Task: estimate the optB88-vdW result for a neutral vacant Nb site (site 2 of 3) in trigonal TiNb₃Al₂C₂ (space group P3m1, trigonal) (32-atom cell).
Answer: density of states within about 0.4 eV of the Fermi energy 0.357 states/eV per atom

Task: estimate the PBEsol result for HfWN2 (space group P-6m2).
Answer: density of states within about 0.4 eV of the Fermi energy 0.195 states/eV per atom

Task: estimate the r2SCAN result for trigonal TiTaWN₃ (space group P3m1, trigonal).
Answer: density of states within about 0.4 eV of the Fermi energy 0.252 states/eV per atom

Q: What does PBEsol give for hexagonal Ni₂CuIn (space group P6̄m2, hexagonal)?
A: The density of states within about 0.4 eV of the Fermi energy is 0.748 states/eV per atom.

Q: What does PBEsol give for a Sb-on-S substitution in trigonal Cd₃SSe₂ (space group P3̄m1, trigonal) (1 in 4) (remark: doubtful: the average over energy may be far from the value at the Fermi level itself, and can even change the other way)?
A: The density of states within about 0.4 eV of the Fermi energy is 0.278 states/eV per atom.

Q: What does r2SCAN give for a Ga-on-Si substitution in cubic MoSi (space group P2₁3, cubic) (6.25% Ga) (remark: doubtful: the average over energy may be far from the value at the Fermi level itself, and can even change the other way)?
A: The density of states within about 0.4 eV of the Fermi energy is 0.610 states/eV per atom.

Experiment gives MnPt3 (Pm-3m) an ordered moment of 3.6 μB (for Mn, 77 K, neutron diffraction with magnetization).
Q: What does PBEsol give for L12 MnPt₃ (space group Pm3̄m, cubic)?
A: The density of states within about 0.4 eV of the Fermi energy is 0.829 states/eV per atom, the spin polarisation near the Fermi level is 30.28 % and the max. atomic spin moment ms is 3.768 Bohr magnetons.

Q: What does SCAN give for Mg substituting for Cu in CaCuP (space group P63/mmc) (1 in 8) (remark: doubtful)?
A: The density of states within about 0.4 eV of the Fermi energy is 0.209 states/eV per atom.